DFT results

compound  symmetry  system  functional  remark  result  experiment
tetragonal In2 Mo1 O6  #121  -  PET-OMAD-S (machine-learned potential)  -  lowest zone-center optical phonon frequency (negative if imaginary) 75.03 cm-1  -
orthorhombic Ba3 S1 Se2  #71  [001], [100] shear strain component = +4.5%  rev-vdW-DF2  -  calculated minimum direct band gap 2.090 eV  -
orthorhombic Br2 O4 Pb2 Sn1 Te1  #38  -  HSE06  -  calculated electronic band gap 2.26 eV  -
rhombohedral Mg1 Pb1 Se2  #166  P-1 ordering, 50% unlike pairs  r2SCAN  -  formation energy from the elements -1.02 eV/atom  -
orthorhombic C2 Hg1 N2 O2  #64  pressure: 3 GPa  vdW-DF3-opt2  -  calculated electronic band gap 3.52 eV  C2 Hg1 N2 O2 (Cmce) at ambient pressure: optical gap = 4.4 eV (optical measurement)
tetragonal Ru8 Ti1  #139  -  PET-MAD-S 1.6 (machine-learned potential)  -  lowest zone-center optical phonon frequency (negative if imaginary) 124.5 cm-1  -
hexagonal Ag2 Pb3  #194  -  optB88-vdW  -  average DOS within approximately ±0.2 eV of the Fermi level 0.465 states/eV per atom  -
CaCuBi  F-43m  -  PET-OMat-S (machine-learned potential)  -  Debye temperature Θ_D from the average sound velocity 225.1 K  -
Pb3O4  Pbam  -1% biaxial strain in the (001) plane  PBEsol  -  volume per atom 16.3 Å3/atom  unstrained Pb3O4 (P42/mbc): volume = 18.20 Å³/atom (293 K, diffraction)
VSn3S7Se  P3m1  -  rVV10  -  average DOS within approximately ±0.4 eV of the Fermi level 0.319 states/eV per atom; electron spin polarization in an energy window around E_F 70.81 %; largest single-site spin moment (m_max) 1.238 Bohr magnetons  -
trigonal O6 Ru1 Sr1 Te1  #162  -  SCAN0  doubtful: it includes the strain energy of another functional's geometry  ΔE relative to the P312 configuration 367.3 meV per atom  -
monoclinic Mo1 Nb1  #12  -  HSE06  -  average DOS within approximately ±0.2 eV of the Fermi level 0.508 states/eV per atom  -
rhombohedral Ag1 Co4  #166  with the lattice vectors of Co4Cu  HSE06  -  average DOS within approximately ±0.2 eV of the Fermi level 0.393 states/eV per atom; electron spin polarization in an energy window around E_F -53.13 %; largest single-site spin moment (m_max) 2.013 Bohr magnetons  -
tetragonal Al4 Mn1 Pd5  #123  -  PBEsol+SOC  not the ground state  net magnetization 0.43 Bohr magnetons per atom  -
tetragonal La1 Nb1 O4  #141  -  PBEsol  -  formation energy from the elements -3.19 eV/atom  -
vysotskite (PdS)  #84  [100] axis strained uniaxially by -1.2%  BEEF-vdW  -  volume per atom 18.0 Å3/atom  unstrained PdS (P42/m): volume = 17.08 Å³/atom (diffraction)
monoclinic Al2 Ca3 In4  #12  -  PBEsol  -  ρ_calc 4.765 g cm⁻³; average nearest-neighbor distance 2.902 angstrom; lattice parameter a 11.14 angstrom; unit cell dimension b 4.820 angstrom; unit-cell edge length c 9.109 angstrom; β (conventional cell) 115.4 deg  -
Co  P4132  -2.4% biaxial strain in the (001) plane  r2SCAN  -  net magnetization 1.76 Bohr magnetons per atom  unstrained Co (P63/mmc): saturation moment per atom = 1.72 μB (single crystal, Magnetization curves down to 2.4 K)
cubic Au1 Zn5  #216  -  PET-MAD-S 1.6 (machine-learned potential)  without LO-TO splitting  maximum zone-center phonon frequency (no LO-TO splitting) 321 cm-1  -
Hf2N2O  I4/mmm  -  MS0  -  volume per atom 17.0 Å3/atom  -
tetragonal As1 La2  #139  -  MACE-MPA-0 (machine-learned potential)  -  bulk modulus B 57 GPa  -
tetragonal Mg4 Pt3 Zn1  #123  -  r2SCAN  -  volume per atom 15.8 Å3/atom  -
VMoO5  P4/n  -  PBEsol  doubtful  volume per atom 13.6 Å3/atom  volume = 13.30 Å³/atom (diffraction)
cubic Nb1 Sn1  #221  -  PET-OMat-S (machine-learned potential)  -  relative energy vs. the I4/mmm polymorph 143.9 meV per atom  -
In3Ga3PAs5  R3  -  r2SCAN  -  formation energy from the elements -0.38 eV/atom  -
tetragonal Co1 In1 Mn2 N1  #123  (001)-plane biaxial strain: +2%  MN15-L  -  average DOS within approximately ±0.2 eV of the Fermi level 0.486 states/eV per atom; electron spin polarization in an energy window around E_F -48.72 %; largest single-site spin moment (m_max) 3.602 Bohr magnetons  -
orthorhombic B4 Mn1  #71  (100)-plane biaxial strain: -1.2%  r2SCAN  -  volume per atom 7.1 Å3/atom  unstrained B4 Mn1 (C2/m): volume = 7.33 Å³/atom (diffraction)
orthorhombic Cr2 N4 Ti1 V1  #47  pressure: 2 GPa  r2SCAN  -  maximum first-shell bond length around nitrogen 2.103 angstrom; relative volume variation -0.740 %  -
tetragonal Cu1 Ga1 O1 Te1  #129  -  PBEsol  -  calculated electronic band gap 0.00 eV  -
orthorhombic Cr1 Ta11  #65  -  r2SCAN  -  average DOS within approximately ±0.4 eV of the Fermi level 1.207 states/eV per atom  -
monoclinic Mn2 Ti1 V6  #12  -  HSE06  -  volume per atom 12.7 Å3/atom  -
monoclinic Ge1 Ni2 Si3 Ti3  #8  with the lattice vectors of Hf3Ni2Si3Ge  r2SCAN  -  average DOS within approximately ±0.2 eV of the Fermi level 0.557 states/eV per atom  -